DFT results

| Formula | Symmetry | Case | Theory | Result | experiment |
|---|---|---|---|---|---|
| Al₆Ru₄YEu | #191 | - | MACE-MPA-0 (machine-learned potential) | atomic volume 18 Å3/atom | - |
| Hf₃ZrO₈ | #115 | on the lattice of ZrTi3O8 | PBE | electron effective mass 0.58 mₑ | - |
| MoWS₄ | - | freestanding sheet, +2.25% biaxial strain in its plane | PBEsol | E_strained − E_unstrained 14.81 meV/atom; mean in-plane stress (σ_xx + σ_yy)/2 (negative in compression) 3.695 N/m | - |
| GeSiCSn | #25 | - | PBEsol | atomic volume 18 Å3/atom | - |
| PbHfSrBaO₆ | #131 | - | MACE-MPA-0 (machine-learned potential) | elastic tensor component C44 66.42 GPa | - |
| VCrO₃ | #161 | +3% shear strain between [1-100] and [11-20] | r2SCAN | net spin moment 0.2 μ_B/atom | - |
| GaInN₂ | #156 | P3m1 order with 12% unlike pairs | GFN1-xTB (tight binding) | ΔE relative to the P3m1 ordered structure (25% unlike pairs) 16.74 meV/atom | - |
| PbSiGe₂ | #216 | - | PBE | ρ_calc 5.790 g/cc; nearest-neighbor distance averaged over all atoms 2.538 angstrom; lattice constant a 12.04 angstrom | - |
| 4H-GeC | - | started as P63mc | rSCAN | atomic volume 12 Å3/atom | - |
| In₂RuLi | #225 | - | SevenNet-0 (machine-learned potential) | atomic volume 17 Å3/atom | volume = 16.69 Å³/atom (diffraction) |
| KMoAsCl2 | P-6m2 | - | PET-OMat-S (machine-learned potential) | elastic tensor component C11 62.32 GPa; elastic tensor component C12 61.89 GPa; elastic tensor component C13 19.02 GPa; elastic tensor component C33 72.64 GPa; elastic tensor component C44 16.87 GPa | - |
| rutile-type MgF₂ | - | +0.8% uniaxial strain along [110] | r2SCAN | electron effective mass 0.53 mₑ | - |